Computed values

| crystal | symmetry | case | functional | remark | result | measured |
|---|---|---|---|---|---|---|
| hexagonal CdS | - | - | PBE+D3(BJ) | - | mean atomic volume 25 Å³ per atom | volume 25.12 Å³/atom (diffraction) |
| rock-salt BaSe | Fm-3m | -2% uniaxial strain along [111] | rev-vdW-DF2 | - | strain energy 1.935 meV atom⁻¹; uniaxial tensile stress (negative in compression) -0.815 GPa | - |
| Ta | Im-3m | - | GGA-PBEsol | doubtful | dimensionless electron–phonon coupling λ_el-ph 0.945 | electron–phonon coupling constant 0.65 (by McMillan's formula, from Tc and Debye temperature, mu* = 0.13) |
| cubic ZnO | F-43m, #216 | +0.75% equibiaxial strain in (001) | Tersoff (force field) | - | mean atomic volume 12 Å³ per atom | unstrained ZnO (P63mc): volume 11.90 Å³/atom (293 K, diffraction) |
| PdF2 | P42/mnm | on the lattice of ZnF2 | GGA-PBE | - | near-Fermi-level density of states (DOS, window half-width ≈ 0.2 eV) 0.730 states/eV per atom | - |
| tetragonal CsBr2F | P4/mmm, #123 | biaxially strained by +3% in the (001) plane, cell otherwise fixed | r2SCAN meta-GGA | - | strain energy 5.105 meV atom⁻¹; mean in-plane stress σ_∥ (positive = tensile) 0.856 GPa | - |
| face-centered cubic Ru | - | - | DFT-LDA | - | mean atomic volume 13 Å³ per atom | Ru (P63/mmc): volume 13.55 Å³/atom (diffraction) |
| tetragonal MgZn2S3 | I-4m2, #119 | - | HSE06@PBE | - | calculated electronic band gap 3.7 eV | - |
| LaCuSi | P63/mmc | - | GGA-PBEsol | - | intrinsic resistivity at 300 K 50 uOhm cm | - |
| Al2InN3 | P-3m1 | - | GGA-PBEsol | - | calculated minimum direct energy gap 2.914 eV | - |
| fluorite-type CoSi2 | - | uniaxially strained by +1.5% along [001] | PBE+rVV10L | without LO-TO splitting | highest Γ-point phonon frequency 334 cm^-1 | - |
| chalcopyrite CuGaTe2 | I-42d | - | PET-OMAD-S (machine-learned potential) | - | mean atomic volume 27 Å³ per atom | - |